First-principles data

CuO4Sn3 (space group P4mm, tetragonal)
functional: r²SCAN+rVV10
density of states within about 0.2 eV of the Fermi level: 0.204 states/eV per atom

MoW3S8 (space group Imm2), -1% biaxial strain in the (010) plane
functional: PET-MAD-S 1.6+D3(BJ) (machine-learned potential)
energy relative to the unstrained cell: 3.561 meV/atom
mean in-plane stress, positive in tension: -3.188 GPa

Zr3CN2 (space group C2/m)
functional: optB88-vdW
formation energy: -1.8 eV per atom

cubic SZO
functional: HSE06
computed band gap: 4.8 eV

calcium lanthanum sulfide (space group I-42d, tetragonal)
functional: r²SCAN
electron effective mass: 0.68 electron masses

AgSb3V2 (space group P-4m2, tetragonal)
functional: PET-OMat-S (machine-learned potential)
formation energy: 0.1 eV per atom

Cu2O4PbTi (space group I-4m2, tetragonal), at 5 GPa
functional: PBE
remark: doubtful
density of states within about 0.2 eV of the Fermi level: 0.291 states/eV per atom

GeO8SiSn2 (space group Cmmm, orthorhombic), -1% biaxial strain in the (010) plane
functional: PBEsol
remark: without LO-TO splitting
highest zone-center phonon: 824 cm⁻¹

Mn3Co4Ni (space group Amm2)
functional: SevenNet-l3i5 (machine-learned potential)
shear modulus (Hill average): 107.0 GPa
Young's modulus (Hill average): 271.4 GPa

indium monosulfide, ultrathin sheet, +1.5% uniaxial strain in its plane, at right angles to a shortest lattice vector
functional: PBE
computed band gap: 1.9 eV

CdCrSe2 (space group R3m, rhombohedral)
functional: PBEsol
formation energy: -0.2 eV per atom

BaSrCuO3 (space group C2/m), C2/m order with 56% unlike pairs
functional: PBE
volume: 16 Å³ per atom

Ir2O7Sr3 (space group C2/m, monoclinic)
functional: r²SCAN
remark: doubtful: it includes the strain energy of another functional's geometry
formation energy: -2.0 eV per atom

rhombohedral Bi2Te3 (space group R-3m)
functional: B3LYP
computed band gap: 1.2 eV
observed: band gap 0.15 eV (rhombohedral tetradymite, spectroscopy)

chalcopyrite silver aluminium selenide, -4.5% biaxial strain in the (100) plane, other dimensions held
functional: PBE
mean distance to the nearest neighbour: 2.418 Å
shortest distance from Ag to its first shell of neighbours: 2.583 Å
longest distance from Ag to its first shell of neighbours: 2.594 Å

AlCoTaTi (space group Pmmm, orthorhombic)
functional: PBEsol
density of states within about 0.2 eV of the Fermi level: 1.033 states/eV per atom
mean Fermi velocity: 3.341 10⁵ m/s